First-principles data

Sc2PbZrO6 in R3, neutral Zr vacancy, 70-atom cell by DD-RSH-CAM => calculated largest eigenvalue gap in the neighborhood of the Fermi level 2.990 eV, calculated occupied-unoccupied gap 2.990 eV
triclinic ZnCd$_6$STe$_6$ in P1, triclinic by hybrid DFT (HSE06) => calculated largest eigenvalue gap in the neighborhood of the Fermi level 1.473 eV, calculated occupied-unoccupied gap 1.473 eV
8H-SiC in P63mc, Sn substituting for Si (site 4 of 4), 12.5% Sn by hybrid DFT (HSE06) => calculated largest eigenvalue gap in the neighborhood of the Fermi level 1.285 eV, calculated occupied-unoccupied gap 1.285 eV; vs measured: undoped SiC (8H, P63mc): band gap 2.86 eV (indirect, exciton gap)
monoclinic V$_2$O$_5$ in P2$_1$/c, monoclinic by r2SCAN0 => calculated largest eigenvalue gap in the neighborhood of the Fermi level 4.434 eV, calculated occupied-unoccupied gap 4.434 eV; vs measured: V2O5 (Pmmn): band gap 2.24 eV (single crystal)
triclinic SnC$_2$N$_2$S$_2$ in P-1, triclinic, As$_\text{S}$ center (site 1 of 2), on 1 of 8 sublattice sites by DD-RSH-CAM (remark: doubtful) => calculated largest eigenvalue gap in the neighborhood of the Fermi level 1.671 eV; vs measured: undoped SnC2N2S2 (P-1): optical gap 3.37 eV (powder, diffuse reflectance)
geikielite (TiMgO$_3$), Fe$_\text{Ti}$ center, on 1 of 8 sublattice sites by PBEsol+U => calculated largest eigenvalue gap in the neighborhood of the Fermi level 1.308 eV, calculated occupied-unoccupied gap 0.000 eV; vs measured: undoped TiMgO3 (geikielite, R-3): band gap 3.7 eV
double perovskite NbCoSr$_2$O$_6$ in Fm-3m, cubic, Cl$_\text{O}$ center, on 1 of 24 sublattice sites by hybrid DFT (HSE06) (remark: doubtful) => calculated largest eigenvalue gap in the neighborhood of the Fermi level 0.419 eV
stannite ZnCu$_2$GeS$_4$ in I-42m, tetragonal, vanadium-for-zinc substitution, on 1 of 4 sublattice sites by DFT (r2SCAN) (remark: doubtful: the moment doesn't fit the electron count, so bands are partly filled on this k-mesh) => calculated largest eigenvalue gap in the neighborhood of the Fermi level 0.267 eV, calculated occupied-unoccupied gap 0.000 eV; vs measured: undoped ZnCu2GeS4 (stannite, I-42m): band gap 2.25 eV (300 K, direct)
monoclinic FeTeO$_3$F in P2$_1$/c, monoclinic, Cu$_\text{i}$ (q = 0) center, 48-atom supercell by HSE12 (remark: not the ground state) => calculated largest eigenvalue gap in the neighborhood of the Fermi level 1.481 eV, calculated occupied-unoccupied gap 1.338 eV, M$_{tot}$ per cell 39 μ_B, maximum local spin moment 4.245 μ_B
tetragonal Mg$_3$BN$_3$ in P4/mmm, tetragonal by hybrid DFT (HSE06) => calculated largest eigenvalue gap in the neighborhood of the Fermi level 1.238 eV, calculated occupied-unoccupied gap 1.238 eV
orthorhombic BiCuSrS$_3$ in Cmcm, orthorhombic, V$_\text{Bi}$ (q = 0) center, 36-atom supercell by hybrid DFT (HSE06) => calculated largest eigenvalue gap in the neighborhood of the Fermi level 1.455 eV, calculated occupied-unoccupied gap 0.176 eV, M$_{tot}$ per cell 3 μ_B, maximum local spin moment 0.327 μ_B
triclinic Ni$_2$Ca$_2$OF$_{11}$ in P1, triclinic, pair in the far arrangement by ωB97X => calculated largest eigenvalue gap in the neighborhood of the Fermi level 8.235 eV, calculated occupied-unoccupied gap 8.235 eV, M$_{tot}$ per cell 2 μ_B, maximum local spin moment 0.961 μ_B
cubic Zn$_4$SSe$_3$ in P-43m, cubic by DFT (LDA) => calculated largest eigenvalue gap in the neighborhood of the Fermi level 1.156 eV, calculated occupied-unoccupied gap 1.156 eV
cubic WO$_3$, Pt$_\text{W}$ center, 11.1% Pt substitution by hybrid DFT (HSE06) => calculated largest eigenvalue gap in the neighborhood of the Fermi level 2.361 eV, calculated occupied-unoccupied gap 0.000 eV, M$_{tot}$ per cell 2 μ_B, maximum local spin moment 0.161 μ_B; vs measured: undoped WO3 (P21/c): band gap 2.62 eV
cubic TiZr$_3$O$_8$ in P-43m, cubic, N$_\text{O}$ center (4-fold site), 6.25% N substitution by hybrid DFT (HSE06) => calculated largest eigenvalue gap in the neighborhood of the Fermi level 3.748 eV, calculated occupied-unoccupied gap 0.000 eV, M$_{tot}$ per cell 1 μ_B, maximum local spin moment 0.552 μ_B
MgMn2P2O8F2 in P1 by DD-PBE0 => calculated largest eigenvalue gap in the neighborhood of the Fermi level 3.860 eV, calculated occupied-unoccupied gap 3.860 eV, maximum local spin moment 3.771 μ_B
palmierite-type Nb$_2$Ba$_3$O$_8$, Sb$_\text{Nb}$ center, on 1 of 4 sublattice sites by HISS => calculated largest eigenvalue gap in the neighborhood of the Fermi level 6.213 eV, calculated occupied-unoccupied gap 6.213 eV
BaSrCu2S2F2 in P4mm, neutral Cu vacancy, 32-atom cell by hybrid DFT (HSE06) => calculated largest eigenvalue gap in the neighborhood of the Fermi level 2.904 eV, calculated occupied-unoccupied gap 0.000 eV
monoclinic FeC$_6$N$_6$H$_8$O$_2$ in C2/m, monoclinic by r2SCAN+rVV10 => calculated largest eigenvalue gap in the neighborhood of the Fermi level 1.447 eV, calculated occupied-unoccupied gap 0.875 eV
LiScHf2O6 in R3, Co substituting for Li, 1 in 4 by hybrid DFT (HSE06) (remark: doubtful) => calculated largest eigenvalue gap in the neighborhood of the Fermi level 2.611 eV
rhombohedral Ga$_2$Mg$_3$O$_6$ in R3m, rhombohedral, V$_\text{Ga}$ (q = 0) center (5-fold site), 33-atom supercell by WC => calculated largest eigenvalue gap in the neighborhood of the Fermi level 2.175 eV, calculated occupied-unoccupied gap 0.000 eV
half-Heusler BiNiSc in F-43m, cubic, Sb$_\text{Bi}$ center, on 1 of 8 sublattice sites by HSEsol => calculated largest eigenvalue gap in the neighborhood of the Fermi level 0.294 eV, calculated occupied-unoccupied gap 0.294 eV
monoclinic Ga$_4$CdO$_7$ in C2/c, monoclinic, O$_\text{i}$ (q = 0) center, 24-atom supercell by DD-r2SCANH => calculated largest eigenvalue gap in the neighborhood of the Fermi level 5.225 eV, calculated occupied-unoccupied gap 5.225 eV
B2PSb in R3m, Se substituting for Sb, 1 in 7 by r2SCAN-L => calculated largest eigenvalue gap in the neighborhood of the Fermi level 0.508 eV, calculated occupied-unoccupied gap 0.000 eV